DFT results

1. InScMn2O6 (space group P-3m1), -2.4% biaxial strain in the (0001) plane: DFT (LDA) calculated band gap 0.00 eV
2. Zr2HfO6 (space group I4/mmm), at 4.5 GPa: DFT (r2SCAN) volume 10.7 A^3/atom
3. orthorhombic PtCoB (space group Ima2): PET-OMat-S (machine-learned potential) volume 10.7 A^3/atom
4. orthorhombic AuCoNbY (space group Amm2), uniaxial strain ∥ [001]: -1.5%: DFT (r2SCAN) volume 18.7 A^3/atom
5. Mg4Se3Te (space group P3m1), -0.8% uniaxial strain along [1-100]: DFT-PBEsol E(ε) − E(0) 0.223 meV per atom, longitudinal stress in uniaxial tension (+) or compression (−) -0.303 GPa
6. orthorhombic Fe<sub>2</sub>LiNaF<sub>6</sub> (space group Amm2), uniaxial strain ∥ [001]: -2%: DFT-PBEsol volume 10.6 A^3/atom
7. Ta2WMoC4 (space group Amm2), +1.5% biaxial strain in the (010) plane: r2SCAN+SOC DOS within ~0.2 eV of E<sub>F</sub> 0.593 states/eV per atom
8. hexagonal Ga<sub>3</sub>NO<sub>3</sub> (space group P6<sub>3</sub>/m), +1% biaxial strain parallel to (0001): DFT-PBEsol relative change in the (0001) interplanar spacing -0.651 %
9. Sb<sub>2</sub>SeTe<sub>2</sub>, 2D slab, -0.75% uniaxial strain along the shortest lattice vector: r2SCAN+D3(BJ) calculated band gap 0.94 eV
10. ordered W<sub>0.5</sub>Mo<sub>0.5</sub>Te<sub>2</sub>, 2D slab: DFT-PBEsol EA 3.80 eV
11. AlInN2 (space group Pm): PET-OMat-S (machine-learned potential) formation energy per atom -0.34 eV/atom
12. hexagonal strontium manganite (space group P6<sub>3</sub>/mmc), constrained to the BaMnO<sub>3</sub> lattice: DFT-PBE net spin moment 0.60 μ_B/atom
13. trigonal PbSi<sub>5</sub>C<sub>3</sub>Ge<sub>3</sub> (space group P3m1), uniaxial strain ∥ [1-100]: +2.25%: DFT-PBEsol DOS within ~0.4 eV of E<sub>F</sub> 0.110 states/eV per atom, E(ε) − E(0) 3.683 meV per atom, longitudinal stress in uniaxial tension (+) or compression (−) 3.147 GPa
14. matlockite-type BaFCl: DFT-PBE average electron effective mass 0.58 m0
15. β-divanadium nitride (space group P-31m): PW91 DOS within ~0.2 eV of E<sub>F</sub> 0.541 states/eV per atom
16. tetragonal ordered Sn<sub>0.5</sub>Si<sub>0.5</sub>C (space group P-4m2), +0.5% biaxial strain parallel to (100): DFT-PBEsol ε<sub>s</sub> 12.4
17. orthorhombic ordered TaAs<sub>0.5</sub>P<sub>0.5</sub> (space group Imm2), -3% biaxial strain parallel to (001): MS2 DOS within ~0.2 eV of E<sub>F</sub> 0.122 states/eV per atom
18. hexagonal Al<sub>3</sub>Zr<sub>3</sub>C<sub>5</sub> (space group P6<sub>3</sub>/mmc), +1% biaxial strain parallel to (0001): PET-MAD-S 1.6 (machine-learned potential) volume 12.4 A^3/atom
19. K4ScTaCl12 (space group R-3m): PW91 calculated E<sub>g</sub>^dir 1.635 eV
20. Fe2WMoO8 (space group P2), -1.6% biaxial strain in the (010) plane: DFT-PBE lattice parameter a 4.618 Å, unit cell dimension b 5.813 Å, lattice constant c 4.900 Å, mass density 6.558 g/cc, mean nearest-neighbour distance 1.893 Å, shortest O nearest-neighbour distance 1.814 Å
21. tetragonal Co<sub>10</sub>Os<sub>3</sub>Tm<sub>2</sub> (space group P4/mbm): DFT-PBE lattice parameter a 8.111 Å, lattice constant c 6.390 Å
22. rhombohedral ordered Ge<sub>0.6</sub>Si<sub>0.4</sub> (space group R-3m), +1.2% biaxial strain parallel to (0001): Tersoff (force field) E(ε) − E(0) 3.729 meV per atom, average of the two in-plane principal stresses (tension taken as positive) 2.276 GPa
23. cubic perovskite lead titanate, input space group Pmmm, No. 47: DFT-PBE (remark: doubtful: it includes the strain energy of another functional's geometry) relative total energy (P4mm phase taken as zero) 28.50 meV per atom
24. rock-salt boron nitride: rVV10 calculated E<sub>g</sub>^dir 5.695 eV; vs experiment: BN (hexagonal (h-BN), P63/mmc): smallest direct gap 6.4 eV (film, 300 K, photocurrent spectroscopy)
25. tetragonal ordered Ba<sub>0.5</sub>Sr<sub>0.5</sub>Bi<sub>3</sub> (space group P4/mmm), uniaxial strain ∥ [100]: -3%: DFT-PBEsol (remark: doubtful) E(ε) − E(0) 2.157 meV per atom
26. hexagonal VZr<sub>2</sub> (space group P-6m2): DFT-PBEsol formation energy per atom 0.26 eV/atom
27. magnesium metagermanate ilmenite: DFT (LDA) average electron effective mass 0.35 m0
28. orthorhombic Hg<sub>2</sub>Ta (space group Cmmm): DFT-PBE DOS within ~0.2 eV of E<sub>F</sub> 0.435 states/eV per atom
29. NaTi2CP (space group P4mm): PET-OMAD-S (machine-learned potential) formation energy per atom -0.42 eV/atom
30. cubic TaHgPb<sub>3</sub>P<sub>4</sub> (space group P-43m), P = 8 GPa: WC volume 25.0 A^3/atom
31. monoclinic ordered Ga<sub>1.5</sub>Al<sub>0.5</sub>O<sub>3</sub> (space group Cm), -3% biaxial strain parallel to (001): PET-OMat-S (machine-learned potential) volume 10.2 A^3/atom
32. MgZnO2 (space group Cm): DFT-PBEsol configurational energy relative to the ordered Cm structure containing 56% unlike pairs 0.726 meV per atom